DFT results

Within PET-OMat-S+D3(BJ) (machine-learned potential), Al5PAs4 (space group I-4, #82) (-1.5% equibiaxial strain in (001)) is found to have an energy relative to the unstrained cell of 3.471 meV/atom and a mean in-plane stress, positive in tension of -1.714 GPa. NiCu2Hg (space group P4/mmm, #123) was studied in DFT-PBE, where its volume equals 13.8 Å³/atom. Within HSE06@PBE, Ge2Bi2STe4 (space group Cm, #8) is found to have a computed band gap of 0.44 eV. Mg3CdZn4O8 (space group Pm, #6) was studied in DFT (r2SCAN), where its electron effective mass equals 0.25 m_e. WVO4 (space group I-4m2) was studied in DFT-PBE, where its volume equals 12.2 Å³/atom. Within rigid-ion Morse (force field), rutile germanium oxide (uniaxial [001] strain of +2%, laterally clamped) is found to have an energy relative to the unstrained cell of 6.413 meV/atom and a uniaxial stress, positive in tension of 10.63 GPa. BaTiO3 (space group Amm2) was studied in PBE0, where its computed band gap equals 4.30 eV. In the lab, BaTiO3 (perovskite, P4mm) shows a band gap of 3.22 eV. rock-salt silicon carbide was studied in SCAN, where its volume equals 8.1 Å³/atom. Experimentally, SiC (R3m) has a volume of 10.33 Å³/atom (diffraction). Within DFT-PBE, ScInO3 (space group I4/mcm, #140) is found to have a formation energy of -1.94 eV/atom. W2Mo2Se3Te5 (space group Pm) (+0.75% biaxial strain in the (001) plane) was studied in DFT (LDA), where its density of states within about 0.4 eV of the Fermi level equals 0.318 states/eV per atom. VNI (space group Cmmm, #65) (6 GPa) was studied in PET-OMat-S (machine-learned potential), where its volume equals 16.2 Å³/atom. MgY2Te4 (space group P-6m2, #187) (+2% biaxial strain in (0001), no Poisson relaxation) was studied in MACE-MPA-0 (machine-learned potential) (remark: without LO-TO splitting), where its highest zone-center phonon equals 256 cm-1.